DFT results

| formula | symmetry | system | observed | method | remark | result |
|---|---|---|---|---|---|---|
| cubic BaTiO3 | Pm-3m | at 4 GPa, started as Pm-3m | BaTiO3 (cubic, Pm-3m) at ambient pressure: Young's modulus = 120 GPa (ceramic, above Tc), C11 = 214 GPa, C12 = 140 GPa, C44 = 108 GPa (single crystal, paraelectric phase); BaTiO3 (tetragonal, P4mm) at ambient pressure: shear modulus = 67 GPa (293 K, polycrystal average from single-crystal data) | SevenNet-0 (machine-learned potential) | - | isotropic shear modulus μ (Hill approximation) 104.3 GPa; VRH-averaged elastic modulus E 261.5 GPa; elastic constant C11 303.6 GPa; elastic constant C12 113.4 GPa; elastic constant C44 110.9 GPa |
| orthorhombic Mn3Co2Ni | Cmmm | - | - | PET-OMat-S (machine-learned potential) | without LO-TO splitting | top zone-centre optical mode 279 cm⁻¹ |
| NaP2BiSe6 | P21 | -1% biaxial strain in the (001) plane | - | PBE | - | longest Bi bond length in the first coordination shell 3.159 Å; strain component in the direction normal to (001) 0.987 % |
| rhombohedral WTi2V2C5 | R3m | +2.4% biaxial strain in the (0001) plane | - | PW91 | - | theoretical Eg 0.00 eV |
| AgBC | P63/mmc | - | - | SCAN | - | D(E) averaged from about 0.2 eV below to about 0.2 eV above EF 0.132 states/eV per atom |
| dhcp Al | - | - | - | PBE | without LO-TO splitting | top zone-centre optical mode 314 cm⁻¹ |
| hexagonal Ca3TiCAs2 | P-6m2 | - | - | r²SCAN | - | volume 23.1 Å³ per atom |
| Hf2ZrRuN4 | Pmmm | +1.6% biaxial strain in the (001) plane | - | PBEsol | - | D(E) averaged from about 0.2 eV below to about 0.2 eV above EF 0.344 states/eV per atom |
| rhombohedral Mg2AsI | R3m | - | - | GW (G₀W₀@PBEsol) | - | theoretical direct gap Eg,dir 1.614 eV |
| orthorhombic TiB | Pnma | - | - | LDA | - | longest B bond length in the first coordination shell 1.786 Å |
| orthorhombic CuIn4 | Ccce | - | - | MACE-MPA-0 (machine-learned potential) | without LO-TO splitting | top zone-centre optical mode 152 cm⁻¹ |
| orthorhombic Ga3AlP2As2 | Pmm2 | +2% uniaxial strain along [001] | - | HSE06@PBE | - | theoretical direct gap Eg,dir 1.773 eV |
| monoclinic NaLiAl2O4 | C2/m | +1.2% shear strain between [001] and [010] | - | PBEsol | - | strain-induced change in total energy 0.536 meV atom⁻¹; tangential stress 1.624 GPa |
| rhombohedral La2TiBiO6 | R3 | - | - | SevenNet-0 (machine-learned potential) | - | isotropic shear modulus μ (Hill approximation) 23.76 GPa; VRH-averaged elastic modulus E 63.53 GPa; elastic constant C11 150.5 GPa; elastic constant C12 106.1 GPa; elastic constant C13 45.36 GPa; elastic constant C33 47.39 GPa |
| hexagonal NbCr4MoC6 | P-6m2 | - | - | PBE | - | D(E) averaged from about 0.4 eV below to about 0.4 eV above EF 0.433 states/eV per atom |
| Pt3IrGeSi3 | Pm | at 16 GPa | - | PBEsol | - | D(E) averaged from about 0.2 eV below to about 0.2 eV above EF 0.212 states/eV per atom |
| monoclinic ScMo2Cr | P2/m | +1% biaxial strain in the (100) plane | - | PBEsol | - | D(E) averaged from about 0.2 eV below to about 0.2 eV above EF 1.073 states/eV per atom; average electron speed at the Fermi level 3.500 10⁵ m/s; strain-induced change in total energy 2.228 meV atom⁻¹; mean biaxial stress (tension positive) 2.415 GPa |
| In8Te2Se3S3 | P3m1 | +0.8% uniaxial strain along [1-100] | - | PET-MAD-S 1.6+D3(BJ) (machine-learned potential) | - | strain-induced change in total energy 0.322 meV atom⁻¹; σ (uniaxial, tension positive) 0.441 GPa |
| rock-salt AgCl | Fm-3m | -1.5% biaxial strain in the (110) plane | unstrained AgCl (Fm-3m): volume = 21.33 Å³/atom (diffraction) | PBE | - | volume 21.8 Å³ per atom |
| orthorhombic K3SbAs2Cl2 | Fmm2 | at 3 GPa | - | PBEsol | - | volume 25.6 Å³ per atom |
| tetragonal FeCo3 | P4/mmm | -1% biaxial strain in the (001) plane | - | MEAM (force field) | - | volume 11.2 Å³ per atom |
| WB4 | Immm | - | - | PET-OMat-S (machine-learned potential) | - | lowest Γ-point phonon frequency excluding acoustic modes (imaginary reported as negative) 359.8 cm⁻¹ |
| orthorhombic CdMgHg2STe3 | Aem2 | - | - | PBE | - | density 5.945 g/cm³; average nearest-neighbor distance 2.697 Å; lattice parameter a 9.133 Å; b lattice parameter 9.102 Å; unit-cell parameter c 12.80 Å |
| LiNbO3-type NiPbO3 | - | - | - | PBE+U | - | formation energy per atom -1.29 eV per atom |